DFT results

formula  symmetry  case  experimental value  functional  remark  V/N [Å³/atom]
Fe1 Mn3  Pm-3m, no. 221  -  -  r²SCAN+rVV10  -  10.2
Ba1 Cu1 Pt1 Zn1  R3m, no. 160  -  -  SevenNet-l3i5 (machine-learned potential)  -  24.2
Li1 Mg1 Na1 Se2  P3m1, no. 156  -  -  r2SCAN meta-GGA  -  22.2
Pd4 Ti1  I4/m, no. 87  -  -  MACE-MPA-0 (machine-learned potential)  -  15.3
InCdBiCl6  P312  -  -  r²SCAN+SOC  -  31.9
Cu2 Mo3  I4/mmm, no. 139  -  -  HSE12s  -  14.1
Ga3 In1 S1 Te3  P3m1, no. 156  +1% (0001) biaxial strain  -  PET-OMAD-S+D3(BJ) (machine-learned potential)  -  27.5
Co1 Ni5  Cmmm, no. 65  -  -  r2SCAN meta-GGA  -  10.6
In2AlGaTe4  I-42m  -  -  rVV10  -  31.8
Mg1 N1 O1 Sc1  P4/mmm, no. 123  under an applied pressure of 3 GPa  -  WC  -  10.3
Li1 O1  Pnma, no. 62  -  Li1 O1 (P63/mmc): volume 8.47 Å³/atom (diffraction)  PET-OMAD-S (machine-learned potential)  -  8.1
Al1 Au1 S2  P2/c, no. 13  ε_[001] = +2.25%, uniaxial  -  r2SCAN meta-GGA  -  19.1
AgAl7  Pmmm  -  -  r2SCAN meta-GGA  -  16.2
Co3 Si1  P6_3/mmc, no. 194  +1% (10-10) biaxial strain  -  r2SCAN meta-GGA  -  10.3
Ga1 O12 Sc6 Y1  R-3, no. 148  -  -  DFT (PBEsol)  -  11.9
C2 Hf3  R3m, no. 160  -  -  r2SCAN meta-GGA  -  15.0
Ti2AlAg  P4/mmm  -  -  HSE06 hybrid DFT  -  16.4
S5 Sb4  P2_1, no. 4  under an applied pressure of 3 GPa  -  r²SCAN+D3(BJ)  -  25.1
Ag1 In1 O8 Se2  C2/m, no. 12  -  -  r2SCAN meta-GGA  -  14.6
As4 Pd1 Sr3  Immm, no. 71  +2.4% (001) biaxial strain  -  DFT-LDA  -  26.5
rock-salt NaF  Fm-3m, no. 225  +3% (111) biaxial strain  unstrained NaF (Fm-3m): volume 12.49 Å³/atom (341 K, diffraction)  PBEsol+D3  -  12.6
N1 Ti1 V2  P4/nmm, no. 129  -  -  PET-OMAD-S (machine-learned potential)  -  11.4
Hf1 N1 S1 Ti1  R3m, no. 160  -  -  HISS  -  13.0
S1 Se4 Sn2 Te3 Ti2  P1, no. 1  -  -  DFT (PBEsol)  -  30.2
Ga6 In1 P4 Sb3  Cm, no. 8  -  -  PET-OMat-S+D3(BJ) (machine-learned potential)  -  24.2
RuPtO4  Cmmm  -  -  DFT (PBEsol)  doubtful  10.6
O2 Si1  I-42d, no. 122  ε_[110] = +3%, uniaxial  unstrained O2 Si1 (P3121): volume 12.56 Å³/atom (diffraction)  non-SCC DFTB (tight binding)  -  14.5
Co1 Cu2 Pd2  P3m1, no. 156  under an applied pressure of 16 GPa  -  MACE-MPA-0 (machine-learned potential)  -  13.2
L12 NbAl3  -  -  -  DFT-LDA  -  15.2
P1 Sn1  R3m, no. 160  -  -  rVV10  doubtful: it relaxed to a cell whose proportions differ from the given one's by over 8%  27.6
ordered GaP0.8As0.2  R3m, no. 160  -  -  AM05  -  20.6
C6 Nb5 V1  P-3m1, no. 164  -  -  PET-OMat-S (machine-learned potential)  -  11.0